First-principles data

Ga5Al2SbAs6 (space group R3m), at 8 GPa
functional: GFN1-xTB (tight binding)
V/N: 21.6 Å³/atom

ordered Hf0.25Ti0.75O2 (space group Cmmm), -3% biaxial strain in the (100) plane
functional: GFN1-xTB (tight binding)
V/N: 9.2 Å³/atom

Sc2RuFeO6 (space group R3)
functional: CHGNet 0.3.0 (machine-learned potential)
V/N: 11.4 Å³/atom

Ca6As2Cl3Br3 (space group P4mm)
functional: SevenNet-0 (machine-learned potential)
V/N: 28.9 Å³/atom

CsCl (space group Pm-3m), -3% biaxial strain in the (110) plane
functional: LDA
V/N: 30.2 Å³/atom
experiment: unstrained CsCl (Pm-3m): volume 35.04 Å³/atom (diffraction)

EuTl3Sb2As (space group P6_3/mmc)
functional: PBE+U
V/N: 35.2 Å³/atom

CsCl-type TlI (space group Pm-3m)
functional: LDA
V/N: 33.4 Å³/atom
experiment: volume 36.99 Å³/atom (diffraction)

Nb3Hf2C2N3 (space group Imm2)
functional: PBE
V/N: 11.4 Å³/atom

Pb3ZrTi2O9 (space group Pmm2)
functional: r2SCAN
V/N: 13.6 Å³/atom

fcc Ti
functional: revTPSS
V/N: 16.9 Å³/atom
experiment: Ti (P63/mmc): volume 17.66 Å³/atom (diffraction)

SnPtSe4 (space group P2_1/m)
functional: rev-vdW-DF2
V/N: 23.8 Å³/atom

Sr2TiNbO6 (space group P4/mmm), +1.6% biaxial strain in the (110) plane
functional: PBEsol
V/N: 12.7 Å³/atom

ThCr2Si2-type KNi2Se2, at 4.5 GPa
functional: PBE
V/N: 18.7 Å³/atom
experiment: KNi2Se2 (I4/mmm) at ambient pressure: volume 20.49 Å³/atom (diffraction)

WAs (space group I4_1md)
functional: SCAN
V/N: 15.8 Å³/atom

GaAl2N3 (space group P-3m1)
functional: PBE+D3(BJ)
V/N: 10.3 Å³/atom

rock-salt PbSe
functional: LDA
V/N: 27.4 Å³/atom
experiment: volume 28.45 Å³/atom (120 K, diffraction)